First-principles data

As measured, unstrained Cr2O3 (R-3c) has a volume of 9.64 Å³/atom (diffraction). Calculations on Cr2O3 (R-3c) (+0.5% biaxial strain in the (0001) plane) with PET-OMat-S (machine-learned potential) yield a cell volume per atom of 10.4 Å^3/atom.
Calculations on ScInN2 (P3m1) (-3% biaxial strain in the (0001) plane) with r²SCAN yield a cell volume per atom of 14.5 Å^3/atom.
Calculations on W2Mo2S5Te3 (Cm) (+1.5% biaxial strain in the (010) plane, other dimensions held) with PBE+D3(BJ) yield a mean nearest-neighbour distance of 2.487 angstrom, a shortest Mo–neighbor distance in the first coordination shell of 2.407 angstrom and a longest Mo bond length in the first coordination shell of 2.734 angstrom.
Experiment gives MoN (phase not stated) a formation enthalpy of -70 kJ/mol. Calculations on WC-type MoN (P-6m2) with PBE+D3(BJ) yield an E_form of -0.43 eV per atom.
Calculations on quartz (silicon(IV) oxide) (P3_221) (-3.6% uniaxial strain along [0001], other dimensions held) with GGA-PBE yield a strain energy of 5.609 meV per atom and a tension-positive uniaxial stress of -3.381 GPa.
Calculations on MoReS2Te2 (Imm2) with GGA-PBE yield an average DOS within approximately ±0.4 eV of the Fermi level of 0.408 states/eV per atom.
With MACE-MPA-0 (machine-learned potential), we obtain for Pt2IrNiSi4 (Pm) an E_form of -0.66 eV per atom.
Calculations on CuSrH3 (Pm-3m) with GGA-PBE yield an average DOS within approximately ±0.2 eV of the Fermi level of 0.052 states/eV per atom.
Calculations on Au2GeS3 (Cc) with PBE0@PBE yield a calculated energy gap of 1.35 eV.
With GGA-PBE, we obtain for a sheet of NiAsS3 (on the lattice of NiPS3) a magnetic moment of 0.20 μB/atom.
Measurements on unstrained VBO3 (R-3c) find a saturation moment per atom of 0.362 μB (single crystal, static magnetisation). Calculations on calcite-type vanadium(III) borate (+1% biaxial strain in the (0001) plane, other dimensions held) with revPBE yield a magnetic moment of 0.40 μB/atom.
With GGA-PBE, we obtain for Cd2Hg2S2TeSe (Pm) (+1.6% uniaxial strain along [001]) a lattice parameter a of 7.604 angstrom, a lattice parameter b of 4.350 angstrom, a cell parameter along the c axis of 7.734 angstrom, a volumetric mass density of 6.208 g cm⁻³, a mean nearest-neighbour distance of 2.643 angstrom and a shortest Se–neighbor distance in the first coordination shell of 2.689 angstrom.
Calculations on praseodymium oxide chloride (P4/nmm) (-1.5% biaxial strain in the (001) plane) with SevenNet-0 (machine-learned potential) yield a strain energy of 3.178 meV per atom and a mean biaxial stress (tension positive) of -1.771 GPa.
With HSE06, we obtain for ordered Sn0.125Si0.375Ge0.5 (Pm) a calculated energy gap of 0.52 eV.
Calculations on CaH12O6Br2 (P321) (+1% uniaxial strain along [0001]) with GGA-PBEsol (remark: doubtful) yield a hole conductivity effective mass (directional harmonic mean) of 1.325 m_0.
With GGA-PBEsol, we obtain for Mg2HgIn2Pb (Pm) (-2% biaxial strain in the (010) plane) a lattice parameter a of 6.445 angstrom, a lattice parameter b of 4.563 angstrom, a cell parameter along the c axis of 9.609 angstrom, a volumetric mass density of 8.066 g cm⁻³, a mean nearest-neighbour distance of 3.051 angstrom and a shortest In–neighbor distance in the first coordination shell of 3.074 angstrom.